Calculated properties

| Crystal | Symmetry | Case | Method | Remark | Calculated Eg^dir [eV] | experiment |
|---|---|---|---|---|---|---|
| Cu2BiSbS4 | P21/m | - | HSE06 | - | 1.627 | - |
| GeSiO4 | C2 | +1.6% biaxial strain in the (001) plane | HSE06@PBE | - | 6.429 | - |
| HfGeO4 | Pmn21 | - | PBEsol | - | 2.089 | - |
| ordered Sc0.8In0.2N | R-3m | - | PBEsol | - | 1.356 | - |
| tungsten nitride (WN2) | P6_3/mmc | - | PBEsol | - | 1.747 | - |
| CuPt-ordered Ga0.5Al0.5As | R3m | ε_[1-100] = +3%, uniaxial | PBE | - | 0.433 | - |
| Ta3VN4O4 | Cm | - | HSE03 | - | 2.328 | - |
| lanthanum scandium aluminum oxide (LaScAl2O6) | P4/mmm | at p = 15 GPa | rev-vdW-DF2 | - | 2.564 | - |
| ordered ZnS0.5Se0.5 | P-4m2 | under biaxial strain of +2.4% in the (110) plane | GW (G₀W₀@PBEsol) | - | 2.172 | - |
| ZrSiO4 | F-43m | - | HSE06 | - | 6.468 | - |
| beta-SnSe | Cmcm | - | HSE06@PBE | doubtful | 1.349 | SnSe (orthorhombic (GeS-type, Pnma)): smallest direct gap = 1.07 eV (single crystal, 20 K, photoreflectance) |
| ordered In0.5Ga0.5S0.25Se0.75 | P3m1 | - | GW (G₀W₀@PBE) | - | 1.309 | - |
| 4H-Si | - | under biaxial strain of +2% in the (11-20) plane | GFN1-xTB (tight binding) | - | 0.914 | unstrained Si (Fd-3m): smallest direct gap = 3.5 eV (single crystal, approximate) |
| 4H-SiC | - | - | GW (G₀W₀@PBEsol) | - | 4.325 | SiC (3C, F-43m): smallest direct gap = 6.0 eV (298 K) |
| magnesium tin oxide (MgSnO2) | Imma | at p = 8 GPa | HSE06@PBE | - | 1.344 | - |
| Bi3Se4Br | C2/m | ε_[010] = +1.6%, uniaxial | BLYP+D3(BJ) | - | 1.007 | - |
| Ag5PS4 | Cmc21 | - | PBEsol | - | 0.735 | - |
| ordered CdSe0.5Te0.5 | Pmn2_1 | [001], [100] shear strain component = +2.25% | PBEsol | - | 0.314 | - |
| ordered Cd0.5Zn0.5O | Pmc2_1 | - | B3LYP | - | 1.949 | - |
| ordered InSe0.5S0.5 | P-6m2 | +2% biaxial strain in (0001), no Poisson relaxation | PBE0@PBE | - | 1.608 | - |
| ordered MoS1.25Se0.25Te0.5 | Cm | under biaxial strain of +1.5% in the (100) plane | PBE+rVV10L | - | 0.596 | - |
| ZrHf2SiO8 | P2 | - | PBE | - | 3.938 | - |
| calcium aluminum zirconium oxide (CaAl2ZrO6) | P4/mmm | constrained to the PbAl2ZrO6 lattice | HSE06@PBE | - | 4.393 | - |
| litharge (PbO) | - | - | GW (G₀W₀@PBE) | - | 2.230 | smallest direct gap = 2.84 eV (300 K, optical absorption) |
| MgScTe2I | I-4m2 | - | HSE06 | - | 1.652 | - |
| P2Se3 | - | ultrathin sheet, in-plane uniaxial ε = +1%, ⊥ shortest lattice translation | HSEsol | - | 2.853 | - |
| yttrium gallium nitride (Y2GaN3) | P-3m1 | at p = 10 GPa | PBEsol | - | 1.613 | - |
| cesium tantalum oxide (Cs3TaO8) | I-42m | under biaxial strain of +1.5% in the (110) plane | HSE06@PBE | - | 5.504 | - |
| TiSiO4 | P2 | ε_[010] = -2.4%, uniaxial | AM05 | - | 3.632 | - |
| ordered WSe1.75Te0.25 | P3m1 | +3% biaxial strain in (0001), no Poisson relaxation | PBE | - | 0.818 | - |
| hafnium oxide (HfO2) | P4_2/nmc | at p = 15 GPa | HSE06@PBE | - | 6.587 | HfO2 (phase not stated) at ambient pressure: smallest direct gap = 5.9 eV |
| GeSe | - | ultrathin sheet | PBE | - | 1.161 | - |